Simulation summary

PBEsol predicts that wurtzite ZnO (biaxially strained by -1% in the (0001) plane) has a polycrystalline shear wave velocity of 2.582 km/s and an elastic Debye temperature θD of 382.7 K. When unstrained ZnO (P63mc) is measured, the transverse speed of sound is 2.84 km/s (293 K). When unstrained ZnO (wurtzite, P63mc) is measured, the Debye temperature is 416 K (extrapolated to 0 K).
PBEsol predicts that Cu3Al2InO6 in C2/m has a polycrystalline shear wave velocity of 3.375 km/s and an elastic Debye temperature θD of 505.0 K.
PET-OMAD-S (machine-learned potential) predicts that NaLi3I4 (sodium lithium iodide) in No. 221 has a polycrystalline shear wave velocity of 1.758 km/s and an elastic Debye temperature θD of 191.8 K.
PET-OMAD-S (machine-learned potential) predicts that BaSrMo2O8 (barium strontium molybdenum oxide) in No. 82 has a polycrystalline shear wave velocity of 2.382 km/s and an elastic Debye temperature θD of 318.7 K.
PBEsol gives InAl2As2Sb in No. 119 a polycrystalline shear wave velocity of 2.609 km/s and an elastic Debye temperature θD of 289.5 K.
PBEsol predicts that 4H-ZnS in P63mc (started as P63mc) has a polycrystalline shear wave velocity of 2.861 km/s and an elastic Debye temperature θD of 355.4 K. Experiment gives ZnS (F-43m) a transverse speed of sound of 2.78 km/s (from the shear modulus and density). Experiment gives ZnS (zincblende, F-43m) a Debye temperature of 339 K (calorimetric, low-temperature limit).
PBE predicts that Na8SO3 in No. 221 has a polycrystalline shear wave velocity of 3.210 km/s and an elastic Debye temperature θD of 414.5 K.
PBEsol predicts that Ti2Li in P63/mmc has a polycrystalline shear wave velocity of 2.769 km/s and an elastic Debye temperature θD of 368.8 K.
PBE gives Ti2NbB6 (titanium niobium boride) in No. 166 a polycrystalline shear wave velocity of 6.707 km/s and an elastic Debye temperature θD of 1061 K.
PBEsol predicts that Mg3ZnO4 in I4/mmm (+1.2% biaxial strain in the (001) plane) has a polycrystalline shear wave velocity of 4.876 km/s and an elastic Debye temperature θD of 756.5 K.
PBEsol predicts that KNa3Mg4Sb4 (potassium sodium magnesium antimonide) in No. 107 has a polycrystalline shear wave velocity of 2.081 km/s and an elastic Debye temperature θD of 226.6 K.
PBEsol predicts that ZnSe (zinc selenide) in No. 225 has a polycrystalline shear wave velocity of 2.427 km/s and an elastic Debye temperature θD of 306.0 K. As measured, ZnSe (F-43m) has a transverse speed of sound of 2.46 km/s and a Debye temperature of 273 K.
LDA predicts that intermetallic NbMo in No. 221 has a polycrystalline shear wave velocity of 3.026 km/s and an elastic Debye temperature θD of 401.8 K. Measurements on Nb0.5Mo0.5 (alloy, bcc, Im-3m) find a Debye temperature of 380 K (calorimetric).
PBEsol predicts that O3-NaRhO2 in R-3m (+1% biaxial strain in the (0001) plane) has a polycrystalline shear wave velocity of 3.422 km/s and an elastic Debye temperature θD of 510.8 K.
PET-OMAD-S (machine-learned potential) gives Ru4Al3Si (ruthenium aluminum silicide) in No. 229 a polycrystalline shear wave velocity of 3.658 km/s and an elastic Debye temperature θD of 518.3 K.
PET-OMAD-S (machine-learned potential) predicts that BaSrMg4Sb4 (barium strontium magnesium antimonide) in No. 12 has a polycrystalline shear wave velocity of 2.346 km/s and an elastic Debye temperature θD of 247.5 K.
PBEsol gives In2AlP2As in No. 119 a polycrystalline shear wave velocity of 2.743 km/s and an elastic Debye temperature θD of 313.9 K.
PBEsol gives MoPt2-type VPt2 in Immm a polycrystalline shear wave velocity of 2.789 km/s and an elastic Debye temperature θD of 383.3 K.
PET-OMAD-S (machine-learned potential) gives Co3RuAl4 in Im-3m a polycrystalline shear wave velocity of 4.216 km/s and an elastic Debye temperature θD of 611.3 K.
PBEsol predicts that ZnCdTe2 (zinc cadmium telluride) in No. 115 has a polycrystalline shear wave velocity of 1.765 km/s and an elastic Debye temperature θD of 187.4 K.
PET-OMAD-S (machine-learned potential) predicts that CsRb3Pd2C4 (cesium rubidium palladium carbide) in No. 8 has a polycrystalline shear wave velocity of 1.800 km/s and an elastic Debye temperature θD of 201.6 K.
PBE predicts that Al3P2As in No. 156 has a polycrystalline shear wave velocity of 4.001 km/s and an elastic Debye temperature θD of 474.1 K.
PBEsol predicts that MgZnSe2 (magnesium zinc selenide) in No. 166 ([0001] axis strained uniaxially by -3.6%) has a polycrystalline shear wave velocity of 2.522 km/s and an elastic Debye temperature θD of 315.0 K.
PET-OMAD-S (machine-learned potential) gives Cu3InGa2O6 (copper indium gallium oxide) in No. 12 a polycrystalline shear wave velocity of 2.889 km/s and an elastic Debye temperature θD of 424.8 K.